Computed values

Q: What does PET-OMat-S (machine-learned potential) give for hexagonal intermetallic MgPb₃ [P6̄m2, no. 187]?
A: The heat of formation is 0.01 eV/atom.

Q: What does DFT (PBE) give for orthorhombic cadmium zinc sulfide Cd₄ZnS₅ [Imm2, no. 44] (remark: doubtful)?
A: The average high-frequency dielectric constant is 6.201.

Task: estimate the PBE+D3 result for tetragonal sodium beryllium germanide NaBe₂Ge₂ [P4/nmm, no. 129] (remark: doubtful).
Answer: electronic density of states near the Fermi level (within about 0.2 eV) 0.249 states/eV per atom

Task: estimate the DFT (PBEsol) result for HfTiSi2 [Pmc21] (-1.2% uniaxial strain along [100]).
Answer: a-axis length 3.652 Å, b lattice parameter 5.115 Å, c 6.721 Å, mass per unit volume 7.473 g/cm3, mean nearest-neighbor separation 2.513 Å and shortest bond length from Hf to its first coordination sphere 2.611 Å

Q: What does PET-OMAD-S (machine-learned potential) give for LiMg [P4/mmm] (remark: doubtful)?
A: The cell volume per atom is 19.8 Å3/atom.

Q: What does PBE+D3(BJ) give for hexagonal niobium molybdenum rhenium sulfide NbMo₂ReS₈ [P6̄m2, no. 187] (-0.75% biaxial strain in the (0001) plane)?
A: The net spin moment is 0.03 μ_B/atom.

Task: estimate the DFT (PBEsol) result for tetragonal manganese iron germanide MnFeGe₄ [I422, no. 97] (+2% biaxial strain in the (100) plane).
Answer: cell volume per atom 14.4 Å3/atom

Task: estimate the mBJ result for monoclinic YNbO₄.
Answer: theoretical E_g 4.40 eV
As measured, YNbO4 (C2/c) has a band gap of 4.55 eV (monoclinic fergusonite, powder, UV-vis diffuse reflectance).

Task: estimate the optB88-vdW result for β′-MoO3 [P21/c].
Answer: theoretical minimum direct energy gap 1.737 eV
As measured, MoO3 (orthorhombic alpha-MoO3, Pnma) has a smallest direct gap of 3.2 eV (nanostructure, diffuse reflectance spectroscopy).

Task: estimate the MACE-MPA-0 (machine-learned potential) result for monoclinic intermetallic HgAl₅ [P2/m, no. 10].
Answer: heat of formation 0.10 eV/atom

Q: What does DFT (PBEsol) give for hexagonal cadmium telluride CdTe [P6₃mc, no. 186]?
A: The mass per unit volume is 5.885 g/cm3, the mean nearest-neighbor separation is 2.801 Å, the a-axis length is 4.574 Å, the c is 22.43 Å and the average distance from the Cd site to its 4 nearest neighbors is 2.802 Å.
When CdTe (sphalerite, F-43m) is measured, the density is 5867 kg/m³.

Q: What does r2SCAN meta-GGA give for hexagonal Ti₆AlSiC₄ [P6̄m2, no. 187] (+3% biaxial strain in the (0001) plane) (remark: doubtful: the average over energy may be far from the value at the Fermi level itself, and can even change the other way)?
A: The electronic density of states near the Fermi level (within about 0.4 eV) is 0.307 states/eV per atom.

Task: estimate the PET-OMat-S (machine-learned potential) result for LiAgCl2 [P4/mmm].
Answer: cell volume per atom 19.0 Å3/atom

Task: estimate the HSE06@PBE result for orthorhombic PbGeO₂ [Cmc2₁, no. 36].
Answer: theoretical E_g 2.32 eV

Task: estimate the GFN1-xTB (tight binding) result for trigonal WMo₃S₇Se [P3m1, no. 156] (remark: doubtful: it relaxed to a cell whose proportions differ from the given one's by over 8%).
Answer: cell volume per atom 17.8 Å3/atom

Q: What does DFT (PBEsol) give for hexagonal lutetium indium gallium selenide Lu₂InGaSe₆ [P6̄m2, no. 187] (at 3 GPa)?
A: The relative change in volume ΔV/V_0 is -4.240 %.

Q: What does PW91 give for orthorhombic GeTiO₄ [Cmmm, no. 65] (on the lattice of GeSiO4)?
A: The CBM effective mass is 0.70 mₑ.

Task: estimate the DFT (PBE) result for tetragonal cesium lead zinc bromide Cs₂PbZnBr₆ [I4/m, no. 87].
Answer: cell volume per atom 36.3 Å3/atom

Task: estimate the DFT (PBEsol) result for cubic niobium platinum silicide NbPtSi [F4̄3m, no. 216].
Answer: electronic density of states near the Fermi level (within about 0.2 eV) 1.311 states/eV per atom, avg. Fermi velocity v_F 2.332 10⁵ m/s, G_VRH 31.71 GPa, VRH-averaged elastic modulus E 90.20 GPa, elastic stiffness c11 223.7 GPa and elastic stiffness c12 178.6 GPa

Q: What does DFT (PBEsol) give for cubic NaSr₂O₆Br [Fm3̄m, no. 225]?
A: The CBM effective mass is 0.48 mₑ.

Task: estimate the DFT (PBEsol) result for hexagonal ScH₃O₃ [P6₃/m, no. 176] (remark: without LO-TO splitting).
Answer: highest optical phonon frequency at Γ 3577 cm-1

Q: What does r2SCAN meta-GGA give for B1 ZnO (+1.5% shear strain between [110] and [001])?
A: The total energy per atom referenced to zero strain is 0.788 meV per atom and the shearing stress (τ) is 1.417 GPa.

Q: What does PET-MAD-S 1.6 (machine-learned potential) give for γ''-FeN (+1.2% biaxial strain in the (001) plane)?
A: The cell volume per atom is 9.3 Å3/atom.
Experimentally, unstrained FeN (F-43m) has a volume of 9.99 Å³/atom (diffraction).

Task: estimate the LAK result for orthorhombic Ca₃AsSb [Pmm2, no. 25] (remark: without LO-TO splitting).
Answer: highest optical phonon frequency at Γ 236 cm-1